Calculated properties

Crystal; Symmetry; Case; Functional; Remark; Result; experiment
3R-WS2; R3m; at 3 GPa; GFN1-xTB (tight binding); -; mean atomic volume 16 Å3/atom; WS2 (R3m) at ambient pressure: volume = 17.74 Å³/atom (diffraction)
In₂ClI; Amm2, #38; (001) biaxial strain, ε_∥ = +3.6%, ε_⊥ = 0; DFT-LDA; -; "directionally averaged hole effective mass (harmonic mean) 0.286 m₀; E_strain 12.19 meV/atom; mean in-plane normal stress in the tension-positive convention 1.650 GPa"; -
intermetallic ZnAl; R3̄m, #166; -; DFT-LDA; -; calculated band-gap energy 0.0 eV; -
Ba3B2As4; P212121; +1% biaxial strain in the (010) plane; HSE06@PBE; -; calculated band-gap energy 2.0 eV; -
Fe4Co3Ni; Cmmm; -; WC; -; total magnetic moment per atom 2.1 μB per atom; -
MgZn6Se7; R3m; +0.8% biaxial strain in the (0001) plane; PET-MAD-S 1.6+D3(BJ) (machine-learned potential); -; "E_strain 1.117 meV/atom; mean in-plane normal stress in the tension-positive convention 0.971 GPa"; -
Pt2Mo-type VNi₂; Immm, #71; -1% axial strain in the [100] direction; PET-OMAD-S (machine-learned potential); without LO-TO splitting; highest-frequency Γ mode without LO–TO splitting 283 1/cm; -
hafnium titanium sulfide Hf₂TiS₆; -; two-dimensional structure, in-plane strain: -1.5%, biaxial; GGA-PBEsol; -; "E_strain 5.708 meV/atom; average in-plane stress σ_2D (+ tensile, − compressive) -1.594 N/m"; -
intermetallic AlV; P6̄m2, #187; (0001) biaxial strain, ε = +0.75%; GGA-PBEsol; -; mean atomic volume 14 Å3/atom; -
γ-P₃N₅; Imm2, #44; under an applied pressure of 4 GPa; GGA-PBEsol; without LO-TO splitting; highest-frequency Γ mode without LO–TO splitting 1165 1/cm; -
InGaAlN3; P3m1; +2.25% biaxial strain in the (0001) plane; r²SCAN; -; directionally averaged hole effective mass (harmonic mean) 0.599 m₀; -
NaICl₂; R3̄m, #166; -; LDA+SOC; -; effective mass of electrons 0.80 m₀; -
strontium calcium zirconium oxide SrCaZr₂O₆; P4/mmm, #123; -; GGA-PBEsol; without LO-TO splitting; highest-frequency Γ mode without LO–TO splitting 803 1/cm; -
WMoS2Se2; P-6m2; +3% biaxial strain in the (0001) plane, other dimensions held; PBE+D3(BJ); -; "E_strain 24.85 meV/atom; mean in-plane normal stress in the tension-positive convention 6.988 GPa"; -
Pb2SnTiO6; P4mm; started as P4mm; GGA-PBEsol; -; ΔE_f -1.9 eV/atom; -
HgClI; P4̄m2, #115; +4.5% [100]/[001] shear strain; PBE+D3(BJ); doubtful; directionally averaged hole effective mass (harmonic mean) 0.574 m₀; -
GeSi3; Fmm2; -1.5% uniaxial strain along [001]; GGA-PBEsol; -; calculated band-gap energy 0.0 eV; -
Al₄P₃As; Cm, #8; -; PET-OMat-S (machine-learned potential); -; ΔE_f -0.6 eV/atom; -
MnP-type FeAs; Pnma, #62; (100) biaxial strain, ε = +0.75%; GGA-PBE; -; total magnetic moment per atom 0.0 μB per atom; -
yttrium fluoride YF₃; Pm3̄m, #221; -; vdW-DF2; -; lowest Γ-point phonon frequency excluding acoustic modes (imaginary reported as negative) 109.8 1/cm; -
GeBiGaSe4; I-4m2; -; GGA-PBEsol; -; ΔE_f -0.2 eV/atom; -
cubic ReO3; Pm-3m; +1% uniaxial strain along [001]; GGA-PBEsol; without LO-TO splitting; highest-frequency Γ mode without LO–TO splitting 718 1/cm; -
In₃GaP₂As₂; Cm, #8; (010) biaxial strain, ε = +0.8%; GGA-PBE; -; "E_strain 1.180 meV/atom; mean in-plane normal stress in the tension-positive convention 0.920 GPa"; -
Tl₃AsSe₃; R3m, #160; -; r²SCAN; -; mean atomic volume 30 Å3/atom; volume = 28.50 Å³/atom (diffraction)